DFT results

At the MEAM (force field) level, Co₆FeMn (space group P4/mmm, No. 123) shows a cell volume per atom of 11.2 A^3/atom.
At the SCAN level, K2ClBr (space group P4/mmm) (at 3 GPa) shows an average electron effective mass of 0.40 m₀.
At the PET-OMat-S (machine-learned potential) level, B20 NiSi (space group P213) (+4.5% uniaxial strain along [110]) shows a cell volume per atom of 11.5 A^3/atom. When unstrained NiSi (Pnma) is measured, the volume is 12.10 Å³/atom (diffraction).
At the SevenNet-l3i5 (machine-learned potential) level, NbZr₂HfO₈ (space group Amm2, No. 38) (remark: without LO-TO splitting) shows a top zone-centre optical mode of 649 1/cm.
According to PBE, a sheet of AgBP₂S₆ (-1.5% in-plane biaxial strain) has a calculated VBM–CBM gap of 1.27 eV.
According to r2SCAN+rVV10, CdSnO₃ (cadmium metastannate) (space group R32, No. 155) (remark: doubtful: it includes the strain energy of another functional's geometry) has a formation energy from the elements of -1.72 eV atom⁻¹.
At the rev-vdW-DF2 level, SnSiS2F2 (space group Pmn21) shows a hole effective mass (harmonic mean over directions) of 1.187 m₀.
At the SevenNet-l3i5 (machine-learned potential) level, NiPtSi₂ (space group Pmc2₁, No. 26) (ε_biax = -3% in the (100) plane) shows an energy relative to the unstrained structure of 14.94 meV/atom and an average in-plane stress (tensile positive) of -5.806 GPa.
At the PBEsol level, alpha-Ga2O3 (space group R-3c) (+1% biaxial strain in the (0001) plane) shows an energy relative to the unstrained structure of 2.551 meV/atom and an average in-plane stress (tensile positive) of 4.470 GPa.
According to rVV10, AlB₂N₃ (space group R32, No. 155) has a unit cell dimension a of 4.717 angstrom, a length of lattice vector c of 19.56 angstrom, a density ρ of 2.396 g/cm^3 and a mean nearest-neighbour distance of 1.536 angstrom.
According to PBEsol, Ta3WO8 (space group Immm) (at 20 GPa) has a unit cell dimension a of 5.499 angstrom, a lattice parameter b of 6.866 angstrom, a length of lattice vector c of 6.885 angstrom, a density ρ of 10.92 g/cm^3, a mean nearest-neighbour distance of 1.954 angstrom and a mean Ta-site bond distance (CN = 6) of 2.005 angstrom.
According to LDA, AlInScN₃ (space group P3m1, No. 156) has a unit cell dimension a of 3.099 angstrom, a length of lattice vector c of 7.553 angstrom, a density ρ of 6.048 g/cm^3 and a mean nearest-neighbour distance of 2.155 angstrom.